Simulation summary

- C15 CaPt2: r2SCAN density 12.76 g/cc, cohesive energy 5.51 eV atom⁻¹, DOS at the Fermi level 0.68 per eV per atom
- TiCoAl5 in P4/mmm: PBEsol atomic volume 15.0 Å³/atom
- trigonal Te in P3121: r²SCAN+D4 atomic volume 32.1 Å³/atom [lab value: volume = 34.00 Å³/atom (diffraction)]
- rock-salt NbC in Fm-3m: PET-OMAD, quasi-harmonic to first order, on a structure that the potential relaxed and DFT didn't α_c (300 K, MLIP) 8.7 ×10⁻⁶ K⁻¹ [lab value: linear thermal expansion coefficient = 6.7 10⁻⁶/K (fcc)]
- Cs2SnI6 in Fm-3m: r²SCAN+rVV10 with independent particles and r²SCAN+rVV10's gap, where absorption reaches 1 per μm photon energy at α = 1 × 10⁴ cm⁻¹ 0.77 eV
- BaSn2OF4 in I4/mmm: r²SCAN+rVV10, calibrated tin-119 chemical isomer shift 3.31 mm/s
- MgGa2N2 in R-3m: PBE0 total magnetic moment per atom 0.00 Bohr magnetons per atom
- Cs2KAlP2 in Ibam: r²SCAN+rVV10 total magnetic moment per atom 0.00 Bohr magnetons per atom
- Zr3TaCN3 in P4/mmm: r2SCAN ΔH_f -1.53 eV atom⁻¹
- Hg3TaOF5 in P1: HSE06 calculated E_g (direct) 3.19 eV
- HfP in Fm-3m: PBEsol logarithmic average phonon frequency ω_log 13.0 meV, clean-limit London penetration depth 36 nm, coherence length ξ of the defect-free superconductor 226 nm, Fermi-surface variation of the superconducting energy gap Δ 58 %, λ × mean-squared phonon energy 249 meV², thermodynamic critical field H_c at 0 K 31 mT
- NaSr3F6 in R-3m: rev-vdW-DF2 density 3.50 g/cc, decomposition energy ΔE_d (compound minus competing phases) 61 meV per atom, DOS at the Fermi level 0.07 per eV per atom
- Y2RhAg in P4/mmm: PBEsol with the coupling to phonons Sommerfeld coefficient 7.88 mJ/(mol K²)
- K2Mg3AgSb3 in P-6: r2SCAN total magnetic moment per atom 0.00 Bohr magnetons per atom
- LiAl(CN2)2 in P2/m: r²SCAN+rVV10 density 2.44 g/cc, decomposition energy ΔE_d (compound minus competing phases) 47 meV per atom, cohesive energy 5.64 eV atom⁻¹
- Pd3Pt2ZnSe in Pmm2: PBEsol density 13.14 g/cc, DOS at the Fermi level 0.20 per eV per atom
- BaPt2 in P4332: PBE ΔH_f -0.53 eV atom⁻¹
- LiZnAs in P63mc, gap: HSE06, wavelength: 1550, thickness: 500: r²SCAN with independent particles and HSE06's gap spread of the absorption onset energy E_onset between polarisations 0.29 eV, linear absorption coefficient at a wavelength of 1550 nm 0.00 per μm, theoretical maximum solar cell efficiency for a film 500 nm thick 29.9 %, high-frequency dielectric constant ε_∞ in the independent-particle approximation 10.95
- CsInSb in P4/nmm: r²SCAN+rVV10 atomic volume 39.6 Å³/atom
- RbBrF4 in I4/mcm: r²SCAN+rVV10 ΔH_f -1.77 eV atom⁻¹
- K2LiVF6 in Fm-3m: PET-OMat, Reuss's bound at 300 K (on a structure that the potential relaxed and DFT didn't) Reuss bulk modulus at 300 K from a machine-learning interatomic potential 35 GPa
- ErGa2 in P6/mmm: r2SCAN (remark: 4f moments left out) total magnetic moment per atom 0.00 Bohr magnetons per atom
- K3Pb2Sn4H3 in P31m: HSE06 calculated VBM–CBM gap 0.63 eV
- TaB2Se4 in P3m1: r2SCAN (remark: the magnetic order is undecided) maximum local magnetic moment 0.34 μB, magnetisation μ_0M 0.06 T, absolute value of the spin polarization at E_F 22 %, ferromagnetic stabilization energy relative to the lowest competing magnetic order 0.0 meV per magnetic atom